Simulation summary

Crystal & Space group & System & measured & Theory & Remark & Result \\
\hline
Ti3Ta3Al2C4 & P3m1, no. 156 & silver substituting for titanium (site 3 of 3), 16.7% Ag-doped & - & r2SCAN & - & lattice constant a 3.113 Å; c 18.77 Å; average distance from the dopant site to its 3 nearest neighbors 2.447 Å; lattice volume change on a per-atom basis 0.875 % \\
MnFeCo2P2 & Pmn21, no. 31 & - & - & r2SCAN & doubtful: it includes the strain energy of another functional's geometry & ΔHf -0.54 eV/atom \\
chalcopyrite ZnSnAs2 & I-42d & - & volume 25.04 Å³/atom (diffraction) & r2SCAN+D3(BJ) & - & average volume per atom 24.9 Å³/atom \\
CuSi2P3 & P3m1, no. 156 & neutral copper interstitial, pure-element reservoirs, 24-atom supercell & - & PBE & - & formation energy 0.66 eV \\